Simulation summary

Compound	Symmetry	System	Method	Remark	Result	measured
Ti₃Cu₄Si₂	P6̄2m	-	r2SCAN	-	theoretical density 6.203 g/cc; mean nearest-neighbour (NN) spacing 2.405 angstrom; lattice constant a 6.061 angstrom; c-axis length 3.819 angstrom; average distance from the Si site to its 9 nearest neighbors 2.533 angstrom	-
Zn₂GeSiAs₄	I4̄	-	PBE0	-	cell volume per atom 22.1 A^3/atom	-
strontium dialuminate	C2/c	(001) in-plane biaxial strain of +2%	r2SCAN	without LO-TO splitting	top zone-centre optical mode 936 cm-1	-
LaYCu₂O₄	P3̄m1	-	GW (G₀W₀@r2SCAN)	-	calculated lowest direct bandgap 3.679 eV	-
Be₂Zn₃S₄Se	I4̄m2	-	PBEsol	-	m_h* (harmonic average over directions) 0.412 m0; polycrystalline shear modulus in the Voigt-Reuss-Hill approximation 42.38 GPa; Young's modulus E in the Hill approximation 108.5 GPa; elastic stiffness coefficient c11 146.1 GPa; elastic stiffness coefficient c12 34.33 GPa	-
InGa2AlN2P2	Pm	-	HISS	-	calculated E_g 0.17 eV	-
IrPdO₂	R3̄m	-	PET-OMAD-S (machine-learned potential)	-	elastic stiffness coefficient c44 36.28 GPa; Poisson's ratio (Voigt–Reuss–Hill average) 0.388; longitudinal sound velocity v_l (polycrystalline) 4.942 km/s; transverse elastic wave velocity in the polycrystal 2.115 km/s; θ_D from the mean sound velocity 307.2 K	-
Zr₆AuAg	Pm3̄	-	MS1	-	formation energy per atom -0.27 eV/atom	-
BaPdGe₂	R3̄m	-	PBEsol	-	lowest optical phonon frequency at Γ (imaginary shown as negative) 89.49 cm-1; 300 K lattice-scattering resistivity in the basal plane 25.54 μΩ·cm; phonon contribution to the c-axis resistivity at room temperature 47.47 μΩ·cm; electron-phonon coupling constant λ 0.402; electron mean free path λ (300 K) 7.519 nm	-
GaAl₃N₃As	P3m1	-	HSE06	doubtful: it includes the strain energy of another functional's geometry	formation energy per atom -0.92 eV/atom	-
ordered In₂Se₂.₅S₀.₅	Cm	-	r2SCAN+D3(BJ)	-	cell volume per atom 25.5 A^3/atom	-
TiNbAl₄	Amm2	-	LDA	-	average DOS within approximately ±0.2 eV of the Fermi level 0.412 states/eV per atom	-
Ga2BP3	Imm2	-	r2SCAN	-	formation energy per atom -0.37 eV/atom	-
copper aluminum ditelluride	Pm	at p = 1.5 GPa	rVV10	-	cell volume per atom 25.7 A^3/atom	-
m-lanthanum niobate	-	(010) in-plane biaxial strain of +2%	PBEsol	without LO-TO splitting	top zone-centre optical mode 774 cm-1	unstrained LaNbO4 (monoclinic fergusonite, C2/c): highest zone-centre phonon 803.4 cm⁻¹ (powder, 300 K, Raman spectroscopy)
Ca₂AgSi	Fm3̄m	-	r2SCAN	-	bulk modulus B_0 49 GPa	-
Au₂AgAl	Cmmm	-	r2SCAN	-	formation energy per atom -0.19 eV/atom	-
AgCuZnSnTe₄	I4̄	-	PET-MAD-S 1.6 (machine-learned potential)	-	bulk modulus B_0 45 GPa	-
TaPt₈	I4/mmm	-1.6% [100] uniaxial strain	r2SCAN+D3(BJ)-ATM	-	cell volume per atom 15.3 A^3/atom	-
AgAlGeS4	I-4	-	HSE06	-	electron band mass 0.30 m0	-
Cu₂NiO₂	P3̄m1	-	EV93	-	average DOS within approximately ±0.2 eV of the Fermi level 0.485 states/eV per atom; spin polarisation near the Fermi level 63.85 %; largest atomic spin magnetic moment 1.145 Bohr magnetons	-
TiTaMo₂Ge₂	P4mm	-	HSE06	doubtful: the cell is unstable against strain in DFT	elastic stiffness coefficient c11 201.9 GPa; elastic stiffness coefficient c12 266.5 GPa; elastic stiffness coefficient c13 125.8 GPa; elastic stiffness coefficient c33 399.0 GPa; elastic stiffness coefficient c44 69.62 GPa	-
Ta₂Nb₂C₃	R3m	-	PET-MAD-S 1.6 (machine-learned potential)	without LO-TO splitting	top zone-centre optical mode 659 cm-1	-
ordered Mg₀.₅Zn₀.₅O	Pmmn	(100) in-plane biaxial strain of +1.5%	rigid-ion Morse (force field)	-	energy relative to the unstrained structure 4.563 meV atom⁻¹; average in-plane normal stress (+ tensile, − compressive) 5.134 GPa	-